First-principles data

Ca2PbGe2SiO9 (space group P-1, #2), temperature: 300
functional: r2SCAN
lattice thermal conductivity along c at 300 K by the Boltzmann equation in r2SCAN: 1.88 W/(m K)

Nb5C4N (space group R3m, #160)
functional: linear response in r2SCAN
electron-phonon coupling λ: 1.13

BaCu2SnTe2Se2 (space group P3121), temperature: 300
functional: r2SCAN+rVV10
lattice thermal conductivity in its best direction at 300 K by the Boltzmann equation in r2SCAN: 1.00 W/(m K)
mean lattice thermal conductivity with one isotope of each element at 300 K by the Boltzmann equation in r2SCAN: 0.99 W/(m K)
share of the heat-carrying phonons' scattering that is by four-phonon collisions at 300 K by the Boltzmann equation in r2SCAN: 8.4 %
free path beyond which half of the heat is carried at 300 K by the Boltzmann equation in r2SCAN: 43.7 nm
lattice thermal conductivity along a at 300 K by the Boltzmann equation in r2SCAN: 1.00 W/(m K)
lattice thermal conductivity along b at 300 K by the Boltzmann equation in r2SCAN: 1.00 W/(m K)

IrIn2 (space group Fddd, #70)
functional: r2SCAN
ratio of the second-greatest to the greatest of the three principal plasma energies: 0.87
share of sunlight that a flat surface absorbs: 42 %
transmittance of daylight through a film 10 nm thick: 40 %
plasmonic quality −ε1/ε2 at 633 nm: 0.07
reflectance at 633 nm: 44 %
contrast of the reflectance between polarisations at 633 nm: 23 points

LiSr6Al6SbO18 (space group R-3, #148)
functional: r2SCAN
shear modulus: 33 GPa
Young's modulus: 86 GPa

Nb4WBe2Si (space group I4/mcm, #140)
functional: r2SCAN
formation energy: -0.41 eV per atom

Cs2BiVO6 (space group Pnma, #62), temperature: 900, bands: hse06, carriers: electrons, doping: 19
functional: strained cells' stresses (r2SCAN)
longitudinal modulus, as AMSET was given it: 51 GPa

ScHf2N3 (space group I4/mmm, #139), (001) slab
functional: r2SCAN
surface energy: 1.55 J/m²

CaGeO3 perovskite (space group Pnma), carriers: electrons
functional: a thermal average over PBEsol's bands (fitted to HSE06's)
electrons' conductivity mass on HSE06's bands: 0.458 mₑ

Mg3TiNi8Ge4 (space group Pm-3m, #221)
functional: r2SCAN, Reuss's bound at 300 K
Reuss bulk modulus at 300 K by r2SCAN: 135.5 GPa

Zr4Tc (space group I4/m, #87)
functional: r2SCAN
formation energy: -0.20 eV per atom

NO2F (space group Fmm2)
functional: BSE on r2SCAN
linear dichroism of the F K edge: 11.25 Mb
depth of the F K edge's first peak under the conduction band by the Bethe-Salpeter equation: 6.4 eV

ZnGaAlGeAs4 (space group I-4, #82)
functional: r2SCAN
shear modulus: 45 GPa
Young's modulus: 112 GPa

AlB2-type ThAl2
functional: PBEsol
density: 6.95 g/cm³
energy above competing phases: -34 meV/atom
states at Fermi level: 0.20 per eV per atom
measured: density = 6.85 g/cm³ (AlB2 type, powder, X-ray density)

Hg2TeF5 (space group Cm, #8), wavelength: 633, thickness: 10
functional: r2SCAN, from the optical spectrum
plasma energy of the free electrons: 1.88 eV

Mg4Nb2WO12 (space group R-3, #148)
functional: HSE06
theoretical band gap: 4.43 eV

Ba2In2BrF3 (space group Cmcm, #63)
functional: r2SCAN
volume: 26.3 Å³ per atom

ZrCo3Ge2 (space group C2/m, #12)
functional: r2SCAN
volume: 13.9 Å³ per atom

MgCo2O4 (space group Fd-3m), temperature: 300, mass of: Co, mass: 27.0
functional: Boltzmann equation in r2SCAN, with Co's mass set to 27
mean lattice thermal conductivity at 300 K by the Boltzmann equation in r2SCAN, with one element's mass changed: 60.62 W/(m K)
lattice thermal conductivity in its best direction at 300 K by the Boltzmann equation in r2SCAN, with one element's mass changed: 60.62 W/(m K)
lattice thermal conductivity in its worst direction at 300 K by the Boltzmann equation in r2SCAN, with one element's mass changed: 60.62 W/(m K)
ratio of the best direction's lattice thermal conductivity to the worst's at 300 K by the Boltzmann equation in r2SCAN, with one element's mass changed: 1.00
mean lattice thermal conductivity with one isotope of each element at 300 K by the Boltzmann equation in r2SCAN, with one element's mass changed: 61.74 W/(m K)
mean width of the phonons, as a share of their frequency, at 300 K by the Boltzmann equation in r2SCAN, with one element's mass changed: 0.40 %

tungsten trioxide (space group Cc, #9)
functional: r2SCAN+U
remark: without LO-TO splitting
highest zone-center phonon: 1005 cm⁻¹

ferroelectric LiTaO3 (space group R3c), (01-15) surface
functional: r2SCAN
surface energy: 1.37 J/m²

Sr2ZnAs2 (space group Ibam, #72), (100) slab
functional: r2SCAN+rVV10
surface energy: 0.73 J/m²

SbAs3O6 (space group R3c, #161)
functional: r2SCAN
formation energy: -1.23 eV per atom

Mo(SO4)S (space group P4/nmm, #129)
functional: r2SCAN+U
largest atomic moment: 1.58 μB
magnetisation: 0.00 T
lead of parallel spins over the best other order: -3 meV per magnetic atom

SiS2F12 (space group Pnnm)
functional: HSE06+D3
theoretical least direct gap: 7.57 eV
density: 2.58 g/cm³
energy above competing phases: 31 meV/atom

NiV2Se6 (space group C2/m, #12)
functional: r2SCAN
formation energy: -0.60 eV per atom

Cs2CdSn (space group P42/m, #84)
functional: r2SCAN+rVV10
bulk modulus: 12 GPa

NaIrSe2 (space group P-3m1, #164), temperature: 300
functional: PET-OMat, anharmonic (SCPH), on a structure that the potential relaxed and DFT didn't
lowest static frequency in the superlattice at 300 K by SCPH in a learned potential: 27 cm⁻¹
static frequency of the softest mode that doubles the cell at 300 K by SCPH in a learned potential: 27 cm⁻¹
static frequency of the lowest optical mode at Γ, if it's polar, at 300 K by SCPH in a learned potential: 105 cm⁻¹
anharmonicity σ, with zero-point motion, at 300 K by SCPH in a learned potential: 0.19
vibrational free energy at 300 K by SCPH in a learned potential: -24.6 meV per atom
temperature from which it is stable by SCPH in a learned potential: 0.0 K

LaCuO3 (space group C2/c, #15)
functional: r2SCAN+U
volume: 13.9 Å³ per atom
measured: LaCuO3 (P4/mmm): volume = 11.59 Å³/atom (diffraction)

NiNbVO6 (space group C2/m)
functional: HSE06, on the structure from r2SCAN
electronic permittivity: 5.46

MnCoRhSi (space group F-43m, #216)
functional: phonons alone in PBEsol, with the spins held in order, at 300 K
phonon-limited resistivity at 300 K: 13.11 μΩ cm
phonon-limited mean free path of electrons at 300 K: 11.4 nm

LiZrSe2 (space group I41/amd, #141)
functional: r2SCAN
magnetic moment: 0.00 μB per atom